Computed values

Task: estimate the LDA result for tetragonal VZnAgO4 (I-4).
Answer: atomic volume 14.4 Å^3/atom

Q: What does MACE-MPA-0 (machine-learned potential) give for Nb3VAu4Al4 (C2/m)?
A: The atomic volume is 16.5 Å^3/atom.

Task: estimate the MACE-MPA-0 (machine-learned potential) result for tetragonal Au4Pt2Ba (I4/mmm).
Answer: atomic volume 20.6 Å^3/atom

Q: What does PBEsol give for cubic MnBa2TeO6 (Fm-3m) ((001) plane strained biaxially by +0.75%) (remark: not the ground state)?
A: The atomic volume is 13.7 Å^3/atom.
Measurements on unstrained MnBa2TeO6 (Fm-3m) find a volume of 13.82 Å³/atom (2 K, diffraction).

Task: estimate the PBEsol result for trigonal Al4GaInAs6 (P3m1).
Answer: atomic volume 23.6 Å^3/atom

Task: estimate the PET-OMAD-S+D3(BJ) (machine-learned potential) result for tetragonal Zn2Hg3Te5 (I-4m2) (+2.4% uniaxial strain parallel to [001]).
Answer: atomic volume 30.7 Å^3/atom

Q: What does HSE12s give for cubic TlRuSr2O6 (Fm-3m) (remark: not the ground state)?
A: The atomic volume is 13.5 Å^3/atom.

Q: What does HSE06 give for hexagonal AuPdBa2P2 (P-6m2) (external pressure of 6 GPa)?
A: The atomic volume is 23.2 Å^3/atom.

Q: What does HSE06 give for TaNbW6 (P4/mmm)?
A: The atomic volume is 16.2 Å^3/atom.

Q: What does r²SCAN give for tetragonal In2ScYN4 (P4/mmm) ((001) plane strained biaxially by +1.2%)?
A: The atomic volume is 13.1 Å^3/atom.

Task: estimate the optB88-vdW result for AlSb.
Answer: atomic volume 30.2 Å^3/atom
In experiments on it, the volume is 28.86 Å³/atom (diffraction).

Task: estimate the PBEsol result for B2 AlRh (Pm-3m).
Answer: atomic volume 13.1 Å^3/atom